Computed values

Formula	Symmetry	Case	Method	Remark	Result	measured
MgO	Fm-3m	temperature: 300	Boltzmann equation in PET-OMat, on a structure that the potential relaxed and DFT didn't	-	Tr(κ_L)/3 at 300 K (BTE, ML interatomic potential) 44.60 W/mK; largest principal value of the lattice thermal conductivity tensor at 300 K (machine learning interatomic potential, phonon BTE) 44.60 W/mK; Boltzmann-transport lattice thermal conductivity κ_l along the poorest-conducting direction at 300 K from a machine-learned force field 44.60 W/mK; max/min LTC anisotropy at 300 K (MLIP-BTE) 1.00; isotropic average of κ_l at 300 K in the absence of isotopic disorder (MLFF-based Boltzmann transport calculation) 49.27 W/mK; average phonon linewidth-to-frequency ratio at 300 K from the Boltzmann transport equation with a machine-learned interatomic potential 0.94 %	thermal conductivity 37 W/(m K) (magnesia, 298 K)
As2 Si1 Zn1	I-42d	temperature: 300	Boltzmann equation in PET-MAD, on a structure that the potential relaxed and DFT didn't	-	Tr(κ_L)/3 at 300 K (BTE, ML interatomic potential) 24.59 W/mK; largest principal value of the lattice thermal conductivity tensor at 300 K (machine learning interatomic potential, phonon BTE) 25.31 W/mK; Boltzmann-transport lattice thermal conductivity κ_l along the poorest-conducting direction at 300 K from a machine-learned force field 23.15 W/mK; max/min LTC anisotropy at 300 K (MLIP-BTE) 1.09; isotropic average of κ_l at 300 K in the absence of isotopic disorder (MLFF-based Boltzmann transport calculation) 25.60 W/mK; average phonon linewidth-to-frequency ratio at 300 K from the Boltzmann transport equation with a machine-learned interatomic potential 0.47 %	thermal conductivity 0.14 W/(cm K) (300 K)
Sr2Ge3O8	P63mc	temperature: 300	Boltzmann equation in PET-MAD, on a structure that the potential relaxed and DFT didn't	-	Tr(κ_L)/3 at 300 K (BTE, ML interatomic potential) 2.97 W/mK; largest principal value of the lattice thermal conductivity tensor at 300 K (machine learning interatomic potential, phonon BTE) 3.17 W/mK; Boltzmann-transport lattice thermal conductivity κ_l along the poorest-conducting direction at 300 K from a machine-learned force field 2.57 W/mK; max/min LTC anisotropy at 300 K (MLIP-BTE) 1.23; isotropic average of κ_l at 300 K in the absence of isotopic disorder (MLFF-based Boltzmann transport calculation) 2.99 W/mK; average phonon linewidth-to-frequency ratio at 300 K from the Boltzmann transport equation with a machine-learned interatomic potential 3.25 %	-
O4 Y2	C2/m	temperature: 300, grain: 20	Boltzmann equation in PET-MAD, on a structure that the potential relaxed and DFT didn't	-	Tr(κ_L)/3 at 300 K (BTE, ML interatomic potential) 17.18 W/mK; largest principal value of the lattice thermal conductivity tensor at 300 K (machine learning interatomic potential, phonon BTE) 18.77 W/mK; Boltzmann-transport lattice thermal conductivity κ_l along the poorest-conducting direction at 300 K from a machine-learned force field 14.56 W/mK; max/min LTC anisotropy at 300 K (MLIP-BTE) 1.29; isotropic average of κ_l at 300 K in the absence of isotopic disorder (MLFF-based Boltzmann transport calculation) 17.19 W/mK; average phonon linewidth-to-frequency ratio at 300 K from the Boltzmann transport equation with a machine-learned interatomic potential 1.19 %	-
SnO2	Pbcn	temperature: 300, grain: 20	Boltzmann equation in PET-MAD, on a structure that the potential relaxed and DFT didn't	-	Tr(κ_L)/3 at 300 K (BTE, ML interatomic potential) 27.71 W/mK; largest principal value of the lattice thermal conductivity tensor at 300 K (machine learning interatomic potential, phonon BTE) 31.12 W/mK; Boltzmann-transport lattice thermal conductivity κ_l along the poorest-conducting direction at 300 K from a machine-learned force field 24.49 W/mK; max/min LTC anisotropy at 300 K (MLIP-BTE) 1.27; isotropic average of κ_l at 300 K in the absence of isotopic disorder (MLFF-based Boltzmann transport calculation) 28.81 W/mK; average phonon linewidth-to-frequency ratio at 300 K from the Boltzmann transport equation with a machine-learned interatomic potential 0.69 %	SnO2 (P42/mnm): thermal conductivity 30.3 W/(m K) (ceramic, 311 K, 98% SnO2, bulk density 6.62 g/cm3)
Ga4 Sb2 Sn1 Te1	I-42m	temperature: 300	Boltzmann equation in PET-MAD, on a structure that the potential relaxed and DFT didn't	-	Tr(κ_L)/3 at 300 K (BTE, ML interatomic potential) 14.13 W/mK; largest principal value of the lattice thermal conductivity tensor at 300 K (machine learning interatomic potential, phonon BTE) 14.55 W/mK; Boltzmann-transport lattice thermal conductivity κ_l along the poorest-conducting direction at 300 K from a machine-learned force field 13.30 W/mK; max/min LTC anisotropy at 300 K (MLIP-BTE) 1.09; isotropic average of κ_l at 300 K in the absence of isotopic disorder (MLFF-based Boltzmann transport calculation) 14.41 W/mK; average phonon linewidth-to-frequency ratio at 300 K from the Boltzmann transport equation with a machine-learned interatomic potential 0.69 %	-
F1 La1 Se1	P63/mmc	temperature: 300	Boltzmann equation in PET-MAD, on a structure that the potential relaxed and DFT didn't	-	Tr(κ_L)/3 at 300 K (BTE, ML interatomic potential) 4.16 W/mK; largest principal value of the lattice thermal conductivity tensor at 300 K (machine learning interatomic potential, phonon BTE) 4.38 W/mK; Boltzmann-transport lattice thermal conductivity κ_l along the poorest-conducting direction at 300 K from a machine-learned force field 3.74 W/mK; max/min LTC anisotropy at 300 K (MLIP-BTE) 1.17; isotropic average of κ_l at 300 K in the absence of isotopic disorder (MLFF-based Boltzmann transport calculation) 4.24 W/mK; average phonon linewidth-to-frequency ratio at 300 K from the Boltzmann transport equation with a machine-learned interatomic potential 1.62 %	-
CuHg2InSe4	I-4	temperature: 300	Boltzmann equation in PET-MAD, on a structure that the potential relaxed and DFT didn't	-	Tr(κ_L)/3 at 300 K (BTE, ML interatomic potential) 0.75 W/mK; largest principal value of the lattice thermal conductivity tensor at 300 K (machine learning interatomic potential, phonon BTE) 0.82 W/mK; Boltzmann-transport lattice thermal conductivity κ_l along the poorest-conducting direction at 300 K from a machine-learned force field 0.71 W/mK; max/min LTC anisotropy at 300 K (MLIP-BTE) 1.15; isotropic average of κ_l at 300 K in the absence of isotopic disorder (MLFF-based Boltzmann transport calculation) 0.75 W/mK; average phonon linewidth-to-frequency ratio at 300 K from the Boltzmann transport equation with a machine-learned interatomic potential 5.54 %	-
orthorhombic MgGeN2	Pna21	temperature: 300	Boltzmann equation in PET-MAD, on a structure that the potential relaxed and DFT didn't	-	Tr(κ_L)/3 at 300 K (BTE, ML interatomic potential) 63.39 W/mK; largest principal value of the lattice thermal conductivity tensor at 300 K (machine learning interatomic potential, phonon BTE) 67.98 W/mK; Boltzmann-transport lattice thermal conductivity κ_l along the poorest-conducting direction at 300 K from a machine-learned force field 60.30 W/mK; max/min LTC anisotropy at 300 K (MLIP-BTE) 1.13; isotropic average of κ_l at 300 K in the absence of isotopic disorder (MLFF-based Boltzmann transport calculation) 69.69 W/mK; average phonon linewidth-to-frequency ratio at 300 K from the Boltzmann transport equation with a machine-learned interatomic potential 0.40 %	-
In2Se2S	Cc	temperature: 300	Boltzmann equation in PET-MAD, on a structure that the potential relaxed and DFT didn't	-	Tr(κ_L)/3 at 300 K (BTE, ML interatomic potential) 2.77 W/mK; largest principal value of the lattice thermal conductivity tensor at 300 K (machine learning interatomic potential, phonon BTE) 3.32 W/mK; Boltzmann-transport lattice thermal conductivity κ_l along the poorest-conducting direction at 300 K from a machine-learned force field 2.18 W/mK; max/min LTC anisotropy at 300 K (MLIP-BTE) 1.52; isotropic average of κ_l at 300 K in the absence of isotopic disorder (MLFF-based Boltzmann transport calculation) 2.79 W/mK; average phonon linewidth-to-frequency ratio at 300 K from the Boltzmann transport equation with a machine-learned interatomic potential 1.38 %	-
Al1 Bi3 In2	I-4m2	temperature: 300	Boltzmann equation in PET-MAD, on a structure that the potential relaxed and DFT didn't	without scattering by electrons; metallic, and in good metals electrons carry most of the heat; the lattice part leaves out scattering by electrons, so may be too high	Tr(κ_L)/3 at 300 K (BTE, ML interatomic potential) 9.42 W/mK; largest principal value of the lattice thermal conductivity tensor at 300 K (machine learning interatomic potential, phonon BTE) 10.05 W/mK; Boltzmann-transport lattice thermal conductivity κ_l along the poorest-conducting direction at 300 K from a machine-learned force field 8.15 W/mK; max/min LTC anisotropy at 300 K (MLIP-BTE) 1.23; isotropic average of κ_l at 300 K in the absence of isotopic disorder (MLFF-based Boltzmann transport calculation) 9.42 W/mK; lattice thermal conductivity along the a axis at 300 K from the Boltzmann transport equation with a machine learning interatomic potential 10.05 W/mK	-
Mg1 Pd1 Te1	F-43m	temperature: 300	Boltzmann equation in PET-OMat, on a structure that the potential relaxed and DFT didn't	without scattering by electrons; metallic, and in good metals electrons carry most of the heat; the lattice part leaves out scattering by electrons, so may be too high	Tr(κ_L)/3 at 300 K (BTE, ML interatomic potential) 2.80 W/mK; largest principal value of the lattice thermal conductivity tensor at 300 K (machine learning interatomic potential, phonon BTE) 2.80 W/mK; Boltzmann-transport lattice thermal conductivity κ_l along the poorest-conducting direction at 300 K from a machine-learned force field 2.80 W/mK; max/min LTC anisotropy at 300 K (MLIP-BTE) 1.00; isotropic average of κ_l at 300 K in the absence of isotopic disorder (MLFF-based Boltzmann transport calculation) 2.83 W/mK; lattice thermal conductivity along the a axis at 300 K from the Boltzmann transport equation with a machine learning interatomic potential 2.80 W/mK	-
KZnF3	Pm-3m	temperature: 300	Boltzmann equation in PET-MAD, on a structure that the potential relaxed and DFT didn't	-	Tr(κ_L)/3 at 300 K (BTE, ML interatomic potential) 3.46 W/mK; largest principal value of the lattice thermal conductivity tensor at 300 K (machine learning interatomic potential, phonon BTE) 3.46 W/mK; Boltzmann-transport lattice thermal conductivity κ_l along the poorest-conducting direction at 300 K from a machine-learned force field 3.46 W/mK; max/min LTC anisotropy at 300 K (MLIP-BTE) 1.00; isotropic average of κ_l at 300 K in the absence of isotopic disorder (MLFF-based Boltzmann transport calculation) 3.47 W/mK; average phonon linewidth-to-frequency ratio at 300 K from the Boltzmann transport equation with a machine-learned interatomic potential 6.00 %	thermal conductivity 5.5 W/(m K) (295 K)
Cr1 Cu1 O6 Te1	P21	temperature: 300	Boltzmann equation in PET-OMat, on a structure that the potential relaxed and DFT didn't	without scattering by electrons or spins; metallic, and in good metals electrons carry most of the heat; the lattice part leaves out scattering by electrons, so may be too high	Tr(κ_L)/3 at 300 K (BTE, ML interatomic potential) 6.36 W/mK; largest principal value of the lattice thermal conductivity tensor at 300 K (machine learning interatomic potential, phonon BTE) 6.43 W/mK; Boltzmann-transport lattice thermal conductivity κ_l along the poorest-conducting direction at 300 K from a machine-learned force field 6.26 W/mK; max/min LTC anisotropy at 300 K (MLIP-BTE) 1.03; isotropic average of κ_l at 300 K in the absence of isotopic disorder (MLFF-based Boltzmann transport calculation) 6.43 W/mK; lattice thermal conductivity along the a axis at 300 K from the Boltzmann transport equation with a machine learning interatomic potential 6.26 W/mK	-
normal spinel MgAl2O4	-	temperature: 300	Boltzmann equation in PET-MAD, on a structure that the potential relaxed and DFT didn't	-	Tr(κ_L)/3 at 300 K (BTE, ML interatomic potential) 33.59 W/mK; largest principal value of the lattice thermal conductivity tensor at 300 K (machine learning interatomic potential, phonon BTE) 33.59 W/mK; Boltzmann-transport lattice thermal conductivity κ_l along the poorest-conducting direction at 300 K from a machine-learned force field 33.59 W/mK; max/min LTC anisotropy at 300 K (MLIP-BTE) 1.00; isotropic average of κ_l at 300 K in the absence of isotopic disorder (MLFF-based Boltzmann transport calculation) 34.04 W/mK; average phonon linewidth-to-frequency ratio at 300 K from the Boltzmann transport equation with a machine-learned interatomic potential 0.79 %	thermal conductivity 14.6 W/(m K) (spinel, 298 K)
Na2Se2O7	P-1	temperature: 300	Boltzmann equation in PET-MAD, on a structure that the potential relaxed and DFT didn't	-	Tr(κ_L)/3 at 300 K (BTE, ML interatomic potential) 0.98 W/mK; largest principal value of the lattice thermal conductivity tensor at 300 K (machine learning interatomic potential, phonon BTE) 1.14 W/mK; Boltzmann-transport lattice thermal conductivity κ_l along the poorest-conducting direction at 300 K from a machine-learned force field 0.76 W/mK; max/min LTC anisotropy at 300 K (MLIP-BTE) 1.50; isotropic average of κ_l at 300 K in the absence of isotopic disorder (MLFF-based Boltzmann transport calculation) 0.98 W/mK; average phonon linewidth-to-frequency ratio at 300 K from the Boltzmann transport equation with a machine-learned interatomic potential 6.90 %	-
Mg30ZnNiO32	P4/mmm	temperature: 300	Boltzmann equation in PET-OMat, on a structure that the potential relaxed and DFT didn't	without scattering by spins	Tr(κ_L)/3 at 300 K (BTE, ML interatomic potential) 23.86 W/mK; largest principal value of the lattice thermal conductivity tensor at 300 K (machine learning interatomic potential, phonon BTE) 23.90 W/mK; Boltzmann-transport lattice thermal conductivity κ_l along the poorest-conducting direction at 300 K from a machine-learned force field 23.84 W/mK; max/min LTC anisotropy at 300 K (MLIP-BTE) 1.00; isotropic average of κ_l at 300 K in the absence of isotopic disorder (MLFF-based Boltzmann transport calculation) 24.66 W/mK; lattice thermal conductivity along the a axis at 300 K from the Boltzmann transport equation with a machine learning interatomic potential 23.84 W/mK	-
Sr3ScCrO6	R-3c	temperature: 300	Boltzmann equation in PET-OMat, on a structure that the potential relaxed and DFT didn't	without scattering by spins	Tr(κ_L)/3 at 300 K (BTE, ML interatomic potential) 5.92 W/mK; largest principal value of the lattice thermal conductivity tensor at 300 K (machine learning interatomic potential, phonon BTE) 9.35 W/mK; Boltzmann-transport lattice thermal conductivity κ_l along the poorest-conducting direction at 300 K from a machine-learned force field 4.20 W/mK; max/min LTC anisotropy at 300 K (MLIP-BTE) 2.23; isotropic average of κ_l at 300 K in the absence of isotopic disorder (MLFF-based Boltzmann transport calculation) 5.95 W/mK; lattice thermal conductivity along the a axis at 300 K from the Boltzmann transport equation with a machine learning interatomic potential 4.20 W/mK	-
defect chalcopyrite ZnAl2Te4	-	temperature: 300	Boltzmann equation in PET-MAD, on a structure that the potential relaxed and DFT didn't	-	Tr(κ_L)/3 at 300 K (BTE, ML interatomic potential) 6.66 W/mK; largest principal value of the lattice thermal conductivity tensor at 300 K (machine learning interatomic potential, phonon BTE) 7.10 W/mK; Boltzmann-transport lattice thermal conductivity κ_l along the poorest-conducting direction at 300 K from a machine-learned force field 6.43 W/mK; max/min LTC anisotropy at 300 K (MLIP-BTE) 1.10; isotropic average of κ_l at 300 K in the absence of isotopic disorder (MLFF-based Boltzmann transport calculation) 6.89 W/mK; average phonon linewidth-to-frequency ratio at 300 K from the Boltzmann transport equation with a machine-learned interatomic potential 0.70 %	-
orthorhombic CaTiO3	-	temperature: 300	Boltzmann equation in PET-MAD, on a structure that the potential relaxed and DFT didn't	-	Tr(κ_L)/3 at 300 K (BTE, ML interatomic potential) 4.49 W/mK; largest principal value of the lattice thermal conductivity tensor at 300 K (machine learning interatomic potential, phonon BTE) 4.72 W/mK; Boltzmann-transport lattice thermal conductivity κ_l along the poorest-conducting direction at 300 K from a machine-learned force field 4.19 W/mK; max/min LTC anisotropy at 300 K (MLIP-BTE) 1.13; isotropic average of κ_l at 300 K in the absence of isotopic disorder (MLFF-based Boltzmann transport calculation) 4.50 W/mK; average phonon linewidth-to-frequency ratio at 300 K from the Boltzmann transport equation with a machine-learned interatomic potential 4.52 %	thermal conductivity 4 W/(m K) (295 K)
MgSiN2	Pna21	temperature: 300	Boltzmann equation in PET-MAD, on a structure that the potential relaxed and DFT didn't	-	Tr(κ_L)/3 at 300 K (BTE, ML interatomic potential) 48.46 W/mK; largest principal value of the lattice thermal conductivity tensor at 300 K (machine learning interatomic potential, phonon BTE) 49.75 W/mK; Boltzmann-transport lattice thermal conductivity κ_l along the poorest-conducting direction at 300 K from a machine-learned force field 46.25 W/mK; max/min LTC anisotropy at 300 K (MLIP-BTE) 1.08; isotropic average of κ_l at 300 K in the absence of isotopic disorder (MLFF-based Boltzmann transport calculation) 50.50 W/mK; average phonon linewidth-to-frequency ratio at 300 K from the Boltzmann transport equation with a machine-learned interatomic potential 0.47 %	-
Ca2 Ge1 O4	P21/c	temperature: 300	Boltzmann equation in PET-MAD, on a structure that the potential relaxed and DFT didn't	-	Tr(κ_L)/3 at 300 K (BTE, ML interatomic potential) 2.43 W/mK; largest principal value of the lattice thermal conductivity tensor at 300 K (machine learning interatomic potential, phonon BTE) 2.55 W/mK; Boltzmann-transport lattice thermal conductivity κ_l along the poorest-conducting direction at 300 K from a machine-learned force field 2.30 W/mK; max/min LTC anisotropy at 300 K (MLIP-BTE) 1.11; isotropic average of κ_l at 300 K in the absence of isotopic disorder (MLFF-based Boltzmann transport calculation) 2.44 W/mK; average phonon linewidth-to-frequency ratio at 300 K from the Boltzmann transport equation with a machine-learned interatomic potential 3.37 %	Ca2 Ge1 O4 (cunyite, Pnma): thermal conductivity 0.03 W/(cm K) (298 K, Cr4+-doped laser crystal)
O2 S1 Y2	P-3m1	temperature: 300	Boltzmann equation in PET-MAD, on a structure that the potential relaxed and DFT didn't	-	Tr(κ_L)/3 at 300 K (BTE, ML interatomic potential) 13.94 W/mK; largest principal value of the lattice thermal conductivity tensor at 300 K (machine learning interatomic potential, phonon BTE) 15.44 W/mK; Boltzmann-transport lattice thermal conductivity κ_l along the poorest-conducting direction at 300 K from a machine-learned force field 10.94 W/mK; max/min LTC anisotropy at 300 K (MLIP-BTE) 1.41; isotropic average of κ_l at 300 K in the absence of isotopic disorder (MLFF-based Boltzmann transport calculation) 14.00 W/mK; average phonon linewidth-to-frequency ratio at 300 K from the Boltzmann transport equation with a machine-learned interatomic potential 1.20 %	-
Al1 In2 P3	Pc	temperature: 300	Boltzmann equation in PET-MAD, on a structure that the potential relaxed and DFT didn't	-	Tr(κ_L)/3 at 300 K (BTE, ML interatomic potential) 18.29 W/mK; largest principal value of the lattice thermal conductivity tensor at 300 K (machine learning interatomic potential, phonon BTE) 20.16 W/mK; Boltzmann-transport lattice thermal conductivity κ_l along the poorest-conducting direction at 300 K from a machine-learned force field 15.51 W/mK; max/min LTC anisotropy at 300 K (MLIP-BTE) 1.30; isotropic average of κ_l at 300 K in the absence of isotopic disorder (MLFF-based Boltzmann transport calculation) 18.33 W/mK; average phonon linewidth-to-frequency ratio at 300 K from the Boltzmann transport equation with a machine-learned interatomic potential 0.56 %	-
O5 Te1 Zn2	C2/c	temperature: 300	Boltzmann equation in PET-MAD, on a structure that the potential relaxed and DFT didn't	-	Tr(κ_L)/3 at 300 K (BTE, ML interatomic potential) 2.97 W/mK; largest principal value of the lattice thermal conductivity tensor at 300 K (machine learning interatomic potential, phonon BTE) 3.87 W/mK; Boltzmann-transport lattice thermal conductivity κ_l along the poorest-conducting direction at 300 K from a machine-learned force field 2.37 W/mK; max/min LTC anisotropy at 300 K (MLIP-BTE) 1.63; isotropic average of κ_l at 300 K in the absence of isotopic disorder (MLFF-based Boltzmann transport calculation) 2.99 W/mK; average phonon linewidth-to-frequency ratio at 300 K from the Boltzmann transport equation with a machine-learned interatomic potential 3.29 %	-
Ag1 Ga1 Te2	I-42d	temperature: 300	Boltzmann equation in PET-MAD, on a structure that the potential relaxed and DFT didn't	-	Tr(κ_L)/3 at 300 K (BTE, ML interatomic potential) 2.35 W/mK; largest principal value of the lattice thermal conductivity tensor at 300 K (machine learning interatomic potential, phonon BTE) 2.38 W/mK; Boltzmann-transport lattice thermal conductivity κ_l along the poorest-conducting direction at 300 K from a machine-learned force field 2.29 W/mK; max/min LTC anisotropy at 300 K (MLIP-BTE) 1.04; isotropic average of κ_l at 300 K in the absence of isotopic disorder (MLFF-based Boltzmann transport calculation) 2.37 W/mK; average phonon linewidth-to-frequency ratio at 300 K from the Boltzmann transport equation with a machine-learned interatomic potential 2.24 %	thermal conductivity 1 W/(m K) (chalcopyrite, 300 K)
Li1 O10 Ti1 V3	Pm	temperature: 300, grain: 50	Boltzmann equation in PET-MAD, on a structure that the potential relaxed and DFT didn't	-	Tr(κ_L)/3 at 300 K (BTE, ML interatomic potential) 2.53 W/mK; largest principal value of the lattice thermal conductivity tensor at 300 K (machine learning interatomic potential, phonon BTE) 4.24 W/mK; Boltzmann-transport lattice thermal conductivity κ_l along the poorest-conducting direction at 300 K from a machine-learned force field 1.25 W/mK; max/min LTC anisotropy at 300 K (MLIP-BTE) 3.40; isotropic average of κ_l at 300 K in the absence of isotopic disorder (MLFF-based Boltzmann transport calculation) 2.54 W/mK; average phonon linewidth-to-frequency ratio at 300 K from the Boltzmann transport equation with a machine-learned interatomic potential 5.34 %	-
La2InTe	Cmcm	temperature: 300	Boltzmann equation in PET-MAD, on a structure that the potential relaxed and DFT didn't	without scattering by electrons; metallic, and in good metals electrons carry most of the heat; the lattice part leaves out scattering by electrons, so may be too high	Tr(κ_L)/3 at 300 K (BTE, ML interatomic potential) 6.28 W/mK; largest principal value of the lattice thermal conductivity tensor at 300 K (machine learning interatomic potential, phonon BTE) 8.42 W/mK; Boltzmann-transport lattice thermal conductivity κ_l along the poorest-conducting direction at 300 K from a machine-learned force field 3.07 W/mK; max/min LTC anisotropy at 300 K (MLIP-BTE) 2.74; isotropic average of κ_l at 300 K in the absence of isotopic disorder (MLFF-based Boltzmann transport calculation) 6.33 W/mK; lattice thermal conductivity along the a axis at 300 K from the Boltzmann transport equation with a machine learning interatomic potential 7.35 W/mK	-
ordered GaSe0.75S0.25	P21/m	temperature: 300	Boltzmann equation in PET-MAD, on a structure that the potential relaxed and DFT didn't	-	Tr(κ_L)/3 at 300 K (BTE, ML interatomic potential) 16.83 W/mK; largest principal value of the lattice thermal conductivity tensor at 300 K (machine learning interatomic potential, phonon BTE) 25.38 W/mK; Boltzmann-transport lattice thermal conductivity κ_l along the poorest-conducting direction at 300 K from a machine-learned force field 1.54 W/mK; max/min LTC anisotropy at 300 K (MLIP-BTE) 16.53; isotropic average of κ_l at 300 K in the absence of isotopic disorder (MLFF-based Boltzmann transport calculation) 17.54 W/mK; average phonon linewidth-to-frequency ratio at 300 K from the Boltzmann transport equation with a machine-learned interatomic potential 0.60 %	-
Mg1 Se1	P63mc	temperature: 300	Boltzmann equation in PET-MAD, on a structure that the potential relaxed and DFT didn't	-	Tr(κ_L)/3 at 300 K (BTE, ML interatomic potential) 22.50 W/mK; largest principal value of the lattice thermal conductivity tensor at 300 K (machine learning interatomic potential, phonon BTE) 23.95 W/mK; Boltzmann-transport lattice thermal conductivity κ_l along the poorest-conducting direction at 300 K from a machine-learned force field 21.78 W/mK; max/min LTC anisotropy at 300 K (MLIP-BTE) 1.10; isotropic average of κ_l at 300 K in the absence of isotopic disorder (MLFF-based Boltzmann transport calculation) 24.63 W/mK; average phonon linewidth-to-frequency ratio at 300 K from the Boltzmann transport equation with a machine-learned interatomic potential 0.74 %	-
PdSeO4	C2/c	temperature: 300	Boltzmann equation in PET-MAD, on a structure that the potential relaxed and DFT didn't	-	Tr(κ_L)/3 at 300 K (BTE, ML interatomic potential) 5.67 W/mK; largest principal value of the lattice thermal conductivity tensor at 300 K (machine learning interatomic potential, phonon BTE) 7.77 W/mK; Boltzmann-transport lattice thermal conductivity κ_l along the poorest-conducting direction at 300 K from a machine-learned force field 3.05 W/mK; max/min LTC anisotropy at 300 K (MLIP-BTE) 2.55; isotropic average of κ_l at 300 K in the absence of isotopic disorder (MLFF-based Boltzmann transport calculation) 5.71 W/mK; coherence fraction κ_C/κ_L at 300 K (MLIP, BTE) 4.51 %	-
Lu2 O7 Sn2	Fd-3m	temperature: 300	Boltzmann equation in PET-MAD, on a structure that the potential relaxed and DFT didn't	-	Tr(κ_L)/3 at 300 K (BTE, ML interatomic potential) 3.25 W/mK; largest principal value of the lattice thermal conductivity tensor at 300 K (machine learning interatomic potential, phonon BTE) 3.25 W/mK; Boltzmann-transport lattice thermal conductivity κ_l along the poorest-conducting direction at 300 K from a machine-learned force field 3.25 W/mK; max/min LTC anisotropy at 300 K (MLIP-BTE) 1.00; isotropic average of κ_l at 300 K in the absence of isotopic disorder (MLFF-based Boltzmann transport calculation) 3.26 W/mK; average phonon linewidth-to-frequency ratio at 300 K from the Boltzmann transport equation with a machine-learned interatomic potential 3.33 %	-